Simulation summary

At the LDA level, Ruddlesden-Popper HfO4Sr2 [I4/mmm] ((100)-plane biaxial strain: +0.8%) shows a calculated band gap of 3.49 eV.

At the PBE+D3 level, rhombohedral I3Sb [R-3] ((0001)-plane biaxial strain: +2%) shows an energy relative to the unstrained cell of 3.353 meV/atom and a mean in-plane stress, positive in tension of 0.641 GPa.

At the PET-MAD-S 1.6+D3(BJ) (machine-learned potential) level, GeHfO8TiZr [I-4] ((001)-plane biaxial strain: +1.6%) shows an energy relative to the unstrained cell of 8.139 meV/atom and a mean in-plane stress, positive in tension of 7.632 GPa.

At the GLLB-SC level, ordered Sn0.1Si0.4Ge0.5 [I-4] (+1.6% [001] uniaxial strain, lateral dimensions fixed) shows a mean electron effective mass of 0.27 m_e.

At the GGA-PBE level, Al2CuRu [Cmmm] ((100)-plane biaxial strain: -1.5%) shows a density of states within about 0.4 eV of the Fermi level of 0.304 states/eV per atom.

According to PBE+D4, InTe [P-6m2] ((0001)-plane biaxial strain: -0.75%) has a volume of 35.1 Å³/atom. Measurements on unstrained InTe (Fm-3m) find a volume of 29.22 Å³/atom (diffraction).

At the PBE+U level, Au8B2EuTm [P6/mmm] shows a volume of 18.7 Å³/atom.

According to r²SCAN, Br6Cs2LaLi [Fm-3m] (constrained to the Cs2LiLaCl6 lattice) has a calculated smallest direct gap of 4.624 eV.

According to GGA-PBE, BiGaMn6 [P-6m2] (+1.6% [0001] uniaxial strain, lateral dimensions fixed) has a net magnetic moment of 1.35 μB/atom.

At the GGA-PBE level, α-quartz SiO2 [P3121] (-1.5% biaxial strain in the (0001) plane, other dimensions held) shows a lowest optical phonon at the zone centre (negative if imaginary) of 122.7 cm⁻¹.

According to GGA-PBE, Ba2BiSbZn [Ima2] ((100)-plane biaxial strain: -1.2%) (remark: doubtful: the gap is so narrow that the bands may be crossed or inverted) has a calculated band gap of 0.12 eV.

According to PET-OMat-S (machine-learned potential), Ni3Si [Pm-3m] has a lowest optical phonon at the zone centre (negative if imaginary) of 191.2 cm⁻¹.